DFT results

When NbB (Cmcm) is measured, a = 3.296, b = 8.722, c = 3.165 Å (polycrystal, 295 K, powder X-ray diffraction, on the paper's own axes) and the density is 7.57 g/cm³ (δ, orthorhombic, theoretical density). We ran DFT-PBE on CrB-type NbB [Cmcm, No. 63] and found that its cell length a is 3.303 angstrom, its b-axis length is 8.756 angstrom, its unit-cell edge length c is 3.169 angstrom, its density is 7.516 g cm⁻³, its average nearest-neighbor distance is 2.148 angstrom and its shortest nearest-neighbor distance is 1.883 angstrom. We ran DFT-PBE on Bi substituting for Zr (site 1 of 2) in HfZr3O8 [I-42m] (16.7% Bi) and found that its cell length a is 5.156 angstrom, its unit-cell edge length c is 10.68 angstrom, its avg. dopant–NN distance (4 neighbors) is 2.213 angstrom and its per-atom volume change ΔV/V_0 is 3.150 %. When Ta3CN2 [P-6m2, No. 187] is calculated with DFT-PBE, the cell length a is 2.987 angstrom and the unit-cell edge length c is 8.659 angstrom. We ran DFT-r2SCAN on MgO [F-43m, No. 216] and found that its cell length a is 4.558 angstrom. When F substituting for O (next to 2 W) in WO3 [Cmcm] (16.7% F) is calculated with DFT-PBE, the cell length a is 5.402 angstrom, the b-axis length is 5.402 angstrom, the unit-cell edge length c is 7.918 angstrom, the avg. dopant–NN distance (2 neighbors) is 2.086 angstrom and the per-atom volume change ΔV/V_0 is 0.434 %. We ran DFT-PBEsol on Hf substituting for Y (7-fold site) in LaY2LuO6 [Pm] (1 in 6) and found that its cell length a is 5.778 angstrom, its b-axis length is 3.583 angstrom, its unit-cell edge length c is 6.576 angstrom, its avg. dopant–NN distance (7 neighbors) is 2.187 angstrom and its per-atom volume change ΔV/V_0 is -1.010 %. When In2SbAs [P-4m2] (under +2% of biaxial strain in the (001) plane) is calculated with DFT-PBE, the cell length a is 4.630 angstrom and the unit-cell edge length c is 6.265 angstrom. We ran DFT-PBEsol on SrRuO3 [Imma, No. 74] and found that its cell length a is 5.485 angstrom, its b-axis length is 7.773 angstrom and its unit-cell edge length c is 5.585 angstrom. When the P_Ge defect (site 1 of 2) in SnSi4C3Ge2 [R3m, No. 160] (substituted fraction x = 1/8) is calculated with DFT-PBE, the cell length a is 3.492 angstrom, the unit-cell edge length c is 44.24 angstrom, the avg. dopant–NN distance (4 neighbors) is 2.257 angstrom and the per-atom volume change ΔV/V_0 is -1.123 %. We ran DFT-PBEsol on AlGe21Si2 [P1] and found that its cell length a is 7.991 angstrom, its b-axis length is 7.992 angstrom and its unit-cell edge length c is 10.62 angstrom. In experiments on SrGa2H2 (P-3m1), a = 4.393, c = 4.699 Å (diffraction). When SrGa2H2 [P-3m1, No. 164] is calculated with DFT-PBE, the cell length a is 4.433 angstrom and the unit-cell edge length c is 4.726 angstrom. When the S_Se defect in CrNiSe2 [P-3m1, No. 164] (substituted fraction x = 1/18) is calculated with DFT-PBEsol, the cell length a is 3.584 angstrom, the unit-cell edge length c is 5.544 angstrom, the avg. dopant–NN distance (6 neighbors) is 2.277 angstrom and the per-atom volume change ΔV/V_0 is -0.623 %. We ran DFT-r2SCAN on the C_N defect (site 5 of 8) in Si5GeN8 [Pm, No. 6] (substituted fraction x = 1/16) and found that its cell length a is 7.695 angstrom, its b-axis length is 2.952 angstrom, its unit-cell edge length c is 7.728 angstrom, its avg. dopant–NN distance (3 neighbors) is 1.806 angstrom and its per-atom volume change ΔV/V_0 is 1.336 %. We ran DFT-PBE on Hf3TiN4 [Cm] and found that its cell length a is 6.221 angstrom, its b-axis length is 10.77 angstrom, its unit-cell edge length c is 3.114 angstrom, its density is 11.76 g cm⁻³, its average nearest-neighbor distance is 2.225 angstrom and its average distance between Ti and its 6 nearest neighbours is 2.219 angstrom. When YScInN3 [Imm2, No. 44] is calculated with DFT-PBE, the cell length a is 3.337 angstrom, the b-axis length is 4.735 angstrom, the unit-cell edge length c is 9.914 angstrom, the density is 6.163 g cm⁻³, the average nearest-neighbor distance is 2.304 angstrom and the average distance between Y and its 6 nearest neighbours is 2.378 angstrom. We ran DFT-PBE on B substituting for Si in Ge5Si [P3m1] (1 in 4) and found that its cell length a is 3.983 angstrom, its unit-cell edge length c is 9.799 angstrom, its avg. dopant–NN distance (4 neighbors) is 2.179 angstrom and its per-atom volume change ΔV/V_0 is -3.584 %.